In experiments on ZnTe (F-43m), the volume is 28.22 Å³/atom (diffraction).
Q: What does DFT-PBEsol give for cubic ZnTe?
A: The V/N is 27.9 A^3/atom.

Task: estimate the DFT-r2SCAN result for the (21-30) surface plane of ScCu3Al2 (space group P63/mmc, #194).
Answer: E_surf 1.66 J/m2